We ran AM05 on Y3Sc2InN6 [C2/m] and found that its calculated smallest direct gap is 0.634 eV.

When Sr4Pt [P2/m] is calculated with hybrid DFT (HSE06), the calculated band gap is 0.00 eV.

We ran r2SCAN+D4 on Cs2AgAs [Cmcm] (+1.5% biaxial strain parallel to (001)) (remark: without LO-TO splitting) and found that its highest zone-center phonon is 213 cm⁻¹.

When Ta2TiNb3 [R-3m] is calculated with PET-OMat-S (machine-learned potential), the lowest optical phonon at the zone centre (negative if imaginary) is 86.72 cm⁻¹.

We ran SevenNet-0 (machine-learned potential) on Cs5AuSOSe [P4mm] (remark: doubtful: the cell and its end members may not have kept one structure) and found that its energy of mixing from Cs5AuO2Se and Cs5AuS2Se in the P4/mmm structure is 21.90 meV/atom.

When Ta4Pt3 [P6/mmm] is calculated with vdW-DF-C09, the formation energy is -0.48 eV per atom.

Experimentally, ZnS (P63mc) has a volume of 19.81 Å³/atom (4-layer polytype, diffraction). We ran optPBE-vdW on 4H-zinc monosulfide [P63mc] and found that its volume is 20.4 Å³ per atom.

When Sn2Cd3S2Te3 [C2/m] (on the lattice of Sn2Ge3S2Te3) is calculated with hybrid DFT (HSE06), the calculated band gap is 0.00 eV.

We ran TASK on CaMgSe2 [P4/mmm] and found that its electron effective mass is 0.34 electron masses.

We ran HISS+SOC on ordered Zn0.25Cd0.75At2 [P-3m1] and found that its calculated band gap is 1.49 eV.

When WAu2Ag [P4/mmm] is calculated with DFT-PBEsol, the elastic constant C13 is 168.4 GPa, the elastic constant C33 is 221.7 GPa, the elastic constant C44 is 70.90 GPa, the Drude plasma energy (mean over directions) is 5.972 eV, the Drude plasma energy (in the basal plane) is 6.678 eV and the Drude plasma energy (along c) is 4.218 eV.

When CsYTlInI6 [R3] is calculated with PET-OMat-S (machine-learned potential), the shear modulus (Hill average) is 2.51 GPa, the Young's modulus (Hill average) is 6.91 GPa, the elastic constant C11 is 12.94 GPa, the elastic constant C12 is 9.75 GPa, the elastic constant C13 is 7.07 GPa and the elastic constant C33 is 11.72 GPa.

When YBiO4 [P2/c] is calculated with DFT-PBEsol, the volume is 13.0 Å³ per atom.

We ran optPBE-vdW on Au3PSe4 [I-42m] and found that its lowest optical phonon at the zone centre (negative if imaginary) is -30.74 cm⁻¹.

We ran hybrid DFT (HSE06) on Sr4CdSnP2As2 [Pm] (remark: doubtful) and found that its hole mass (harmonic mean over directions) is 0.870 m_e.

We ran DFT-PBEsol on Rb2LaBiS4 [P2/m] and found that its transverse speed of sound in a polycrystal is 2.219 km/s and its elastic Debye temperature is 239.5 K.